Calculations on Zr7In3N2 [Cmmm] with DFT (r2SCAN) yield a formation energy per atom of -0.88 eV atom⁻¹. Calculations on Al9Ir2 [No. 14] with DFT (r2SCAN) yield a formation energy per atom of -0.55 eV atom⁻¹. With DFT (r2SCAN), we obtain for InPt2Y [No. 194] a formation energy per atom of -1.07 eV atom⁻¹. Calculations on MnNiCs2Br6 [No. 166] with r2SCAN+U+rVV10 yield a formation energy per atom of -1.44 eV atom⁻¹. Calculations on CePO4 [P6222] with r2SCAN+U yield a formation energy per atom of -3.34 eV atom⁻¹. In experiments on CePO4 (monazite, P21/c), the formation enthalpy is -464.6 kcal/mol, or -3.358 eV/atom. With DFT (r2SCAN), we obtain for Al9Au2Sr3 [No. 71] a formation energy per atom of -0.36 eV atom⁻¹. With DFT (r2SCAN), we obtain for Ag2RuLa4 [No. 12] a formation energy per atom of -0.24 eV atom⁻¹. With r2SCAN+U, we obtain for CrInCdO4 [No. 74] a formation energy per atom of -1.92 eV atom⁻¹. With DFT (r2SCAN), we obtain for Cu7Rh3 [No. 12] a formation energy per atom of 0.06 eV atom⁻¹. Calculations on RbCdScS3 [P21/m] with r2SCAN+rVV10 yield a formation energy per atom of -1.54 eV atom⁻¹. With r2SCAN+rVV10, we obtain for AgTl2NaSe2 [No. 72] a formation energy per atom of -0.54 eV atom⁻¹. With DFT (r2SCAN), we obtain for Cu3Ca2O4Br2 [No. 139] a formation energy per atom of -1.63 eV atom⁻¹. With r2SCAN+rVV10, we obtain for KHC4O4F2 [No. 57] a formation energy per atom of -1.24 eV atom⁻¹. Calculations on Nb10Si7 [No. 162] with DFT (r2SCAN) yield a formation energy per atom of -0.67 eV atom⁻¹. Calculations on InIrNbLi [No. 216] with DFT (r2SCAN) yield a formation energy per atom of -0.52 eV atom⁻¹. With DFT (r2SCAN), we obtain for Y4NBr2Cl3 [No. 12] a formation energy per atom of -2.02 eV atom⁻¹. With DFT (r2SCAN), we obtain for Ti2Mo4Si5 [Ibam] a formation energy per atom of -0.57 eV atom⁻¹. Calculations on Eu4CmS5 [No. 139] with DFT (r2SCAN) yield a formation energy per atom of -2.38 eV atom⁻¹. With DFT (r2SCAN), we obtain for BaLiGe2 [No. 62] a formation energy per atom of -0.62 eV atom⁻¹. Calculations on RuAg3Cl7 [No. 8] with r2SCAN+rVV10 yield a formation energy per atom of -0.69 eV atom⁻¹. With DFT (r2SCAN), we obtain for Ag4Mg2Sc3 [No. 164] a formation energy per atom of -0.20 eV atom⁻¹. With r2SCAN+U+rVV10, we obtain for VRhRbCl6 [No. 149] a formation energy per atom of -1.41 eV atom⁻¹. Calculations on Zr5AlSn3 [P63/mcm] with DFT (r2SCAN) yield a formation energy per atom of -0.66 eV atom⁻¹. Calculations on K4Zn3PdF12 [Im-3m] with DFT (r2SCAN) yield a formation energy per atom of -2.64 eV atom⁻¹. With DFT (r2SCAN), we obtain for CuPtIrMg3Y3 [No. 174] a formation energy per atom of -0.65 eV atom⁻¹. With r2SCAN+rVV10, we obtain for claudetite I (As2O3) a formation energy per atom of -1.20 eV atom⁻¹. As measured, it has a formation enthalpy of -654.7 kJ/mol (298.15 K, critical compilation of thermochemical measurements). With r2SCAN+U, we obtain for Co3TlO6 [No. 12] a formation energy per atom of -1.09 eV atom⁻¹. With r2SCAN+rVV10, we obtain for LiRbGeBr4 [No. 11] a formation energy per atom of -1.29 eV atom⁻¹. With DFT (r2SCAN), we obtain for KCsSeO3 [No. 164] a formation energy per atom of -1.61 eV atom⁻¹. With DFT (r2SCAN), we obtain for Np3ULi3S8 [No. 166] a formation energy per atom of -1.87 eV atom⁻¹. With r2SCAN+U+rVV10, we obtain for RbBaFe2Cl8 [C2/m] a formation energy per atom of -1.69 eV atom⁻¹. Calculations on V2NbC2 [No. 166] with DFT (r2SCAN) yield a formation energy per atom of -0.57 eV atom⁻¹.